Computed values

crystal, space group, case, functional, remark, result, measured
In8As5Sb3, No. 25, Pmm2 order with 38% unlike pairs, PBE, -, volume 32 Å³/atom, -
TiSiO4, Cmmm, -, PBE, -, bulk modulus 233 GPa, -
MgGeN2, R3m, +1.6% biaxial strain in the (0001) plane, MACE-MPA-0+D3(BJ) (machine-learned potential), without LO-TO splitting, highest zone-center phonon frequency 788 cm-1, -
CaCdZnS3, No. 156, +2% biaxial strain in the (0001) plane, GW (G₀W₀@PBE), -, computed band gap 2.4 eV, -
W3PtS8, No. 187, -, vdW-DF-cx, -, density of states within about 0.4 eV of the Fermi level 0.250 states/eV per atom, -
rutile FeF2, No. 136, -0.5% uniaxial strain along [001], SevenNet-0 (machine-learned potential), -, "energy relative to the unstrained cell 0.071 meV/atom; uniaxial stress, positive in tension -0.355 GPa", -
CoAu2Ag, No. 25, -, PBE, -, computed band gap 0.0 eV, -
MoSe2, -, 2D sheet, SCAN, -, electron affinity 4.0 eV, -
PdNi, No. 166, -0.75% biaxial strain in the (0001) plane, CHGNet 0.3.0 (machine-learned potential), -, volume 13 Å³/atom, -
RbTlSnF6, No. 156, -, SevenNet-0 (machine-learned potential), -, shear modulus (Hill average) 7.98 GPa; Young's modulus (Hill average) 21.38 GPa; elastic constant C11 36.98 GPa; elastic constant C12 20.35 GPa; elastic constant C13 14.88 GPa; elastic constant C33 29.02 GPa, -
Al3PAsSb, P3m1, -, PBEsol, -, volume 24 Å³/atom, -
ScGaN2, No. 166, -, r²SCAN, -, formation energy -1.2 eV/atom, -
MgZnSi2O6, No. 8, +1.5% biaxial strain in the (100) plane, LDA, -, "energy relative to the unstrained cell 4.693 meV/atom; mean in-plane stress, positive in tension 5.045 GPa", -
AuIn, No. 123, -, r²SCAN, -, volume 21 Å³/atom, -
Ag5NS4Cl2, No. 38, -, MACE-MPA-0 (machine-learned potential), -, shear modulus (Hill average) 9.64 GPa; Young's modulus (Hill average) 27.00 GPa; Poisson's ratio (Hill average) 0.401; longitudinal speed of sound in a polycrystal 3.457 km/s; transverse speed of sound in a polycrystal 1.406 km/s; elastic Debye temperature 170.8 K, -
WMoS2Se2, -, "sheet, +1.6% biaxial strain in its plane", HSE06, -, computed band gap 2.1 eV, -
WMoO6, P4/mmm, at 9 GPa, HSE06@PBE, -, computed smallest direct gap 1.837 eV, -
rocksalt InN, -, -, PBE, -, longitudinal speed of sound in a polycrystal 5.907 km/s; transverse speed of sound in a polycrystal 3.407 km/s; elastic Debye temperature 478.4 K, "InN (wurtzite, P63mc): Debye temperature 660 K (calorimetric, calorimetry)"
Si2GeSn, No. 156, -, SevenNet-l3i5 (machine-learned potential), -, formation energy 0.1 eV/atom, -
Mo3Co3SnGeSi2, No. 6, -, r²SCAN, doubtful: it includes the strain energy of another functional's geometry, formation energy 0.0 eV/atom, -
VWO5, Pmn21, no spin, PBE, -, volume 13 Å³/atom, -
BaCaV2O6, P-6m2, -, optB88-vdW, doubtful, density of states within about 0.2 eV of the Fermi level 0.471 states/eV per atom; spin polarisation near the Fermi level 76.61 %, -
CoTa2, No. 225, -, RPBE, -, volume 18 Å³/atom, CoTa2 (I4/mcm): volume 15.49 Å³/atom (diffraction)
VSe, P63/mmc, -, PBEsol, not the ground state, volume 17 Å³/atom, volume 16.59 Å³/atom (diffraction)
L10 TiGa, No. 123, -1.2% uniaxial strain along [001], MACE-MPA-0 (machine-learned potential), -, "energy relative to the unstrained cell 0.782 meV/atom; uniaxial stress, positive in tension -1.320 GPa", -
LiMn3Fe2O8, No. 160, at 3 GPa, PBEsol, -, computed band gap 0.0 eV, -
NbW3C2N2, Pmm2, -, PBEsol, -, density of states within about 0.2 eV of the Fermi level 0.209 states/eV per atom, -
hcp Ru, No. 194, +1.5% biaxial strain in the (0001) plane, rev-vdW-DF2, -, "density of states within about 0.2 eV of the Fermi level 0.812 states/eV per atom; mean Fermi velocity 6.673 10⁵ m/s; energy relative to the unstrained cell 11.96 meV/atom; mean in-plane stress, positive in tension 9.024 GPa", -
Zn3Bi2S2Cl8, C2/m, -, PET-OMAD-S+D3(BJ) (machine-learned potential), -, lowest optical phonon at the zone centre (negative if imaginary) -52.34 cm⁻¹, -
zincblende SiGe, -, -, LDA, -, computed band gap 0.4 eV, "Si0.5Ge0.5 (alloy, amorphous): optical gap 1.43 eV (film, hydrogenated a-Si,Ge:H, about 50 at.% Ge, magnetron sputtered, Tauc plot)"
YOBr, -, 2D sheet, PBEsol, -, computed band gap 4.7 eV, -
HfGeO4, No. 65, -, HSE06, -, computed band gap 3.1 eV, -